First-principles data

Calculations on orthorhombic boron nitride in Fmm2 with GFN1-xTB (tight binding) yield a V/N of 9.3 Å³ per atom. Experimentally, BN (F-43m) has a volume of 5.91 Å³/atom (diffraction).

Calculations on fergusonite yttrium niobate in C2/c with PBEsol yield a Debye temperature from elastic wave velocities of 505.8 K.